First-principles data

formula & space group & case & functional & remark & result & observed \\
\hline
CoNiCu & P3m1 & - & SCAN & - & density of states N(E) averaged over approximately E$_{F}$ ± 0.2 eV 0.828 states/eV per atom; average v$_{F}$ 3.652 10⁵ m/s; spin polarisation near the Fermi level -65.28 %; maximum site-projected spin moment 1.913 Bohr magnetons & - \\
rhombohedral RuNiCu$_{2}$ & R3m & - & r2SCAN & - & density of states N(E) averaged over approximately E$_{F}$ ± 0.2 eV 0.915 states/eV per atom; average v$_{F}$ 3.468 10⁵ m/s & - \\
tetragonal TiNbO$_{4}$ & P$\bar{4}$m2 & - & PBE & - & density of states N(E) averaged over approximately E$_{F}$ ± 0.2 eV 0.654 states/eV per atom; spin polarisation near the Fermi level 89.38 %; maximum site-projected spin moment 0.483 Bohr magnetons & - \\
L12 Ag$_{3}$In & - & at p = 20 GPa & LDA & doubtful & density of states N(E) averaged over approximately E$_{F}$ ± 0.2 eV 0.256 states/eV per atom & - \\
α-Sn & Fd$\bar{3}$m & - & PBEsol & - & density of states N(E) averaged over approximately E$_{F}$ ± 0.2 eV 0.068 states/eV per atom; VRH shear modulus G 22.11 GPa; Young's modulus (Voigt–Reuss–Hill average) 56.49 GPa; elastic modulus C$_{11}$ 62.90 GPa; elastic modulus C$_{12}$ 32.01 GPa; elastic modulus C$_{44}$ 28.13 GPa & C11 70 GPa (inelastic neutron scattering data), C12 29.3 GPa (semiconducting form), C44 36.2 GPa (gray tin, 300 K); Sn (I41/amd): Young's modulus 55 GPa (298 K); Sn (β, I41/amd): shear modulus 18 GPa \\
monoclinic SnSTe & P2$_{1}$/m & +1% (010) biaxial strain & r²SCAN+D3(BJ)-ATM & - & density of states N(E) averaged over approximately E$_{F}$ ± 0.2 eV 0.205 states/eV per atom & - \\
orthorhombic In$_{3}$Ga & Cmmm & - & LDA & - & density of states N(E) averaged over approximately E$_{F}$ ± 0.2 eV 0.422 states/eV per atom & - \\
trigonal TiNb$_{2}$MoN$_{4}$ & P3m1 & -1% (11$\bar{2}$0) biaxial strain & PBE & - & density of states N(E) averaged over approximately E$_{F}$ ± 0.2 eV 0.404 states/eV per atom; strain energy per atom 4.449 meV atom⁻¹; average in-plane stress (tensile positive) -6.654 GPa & - \\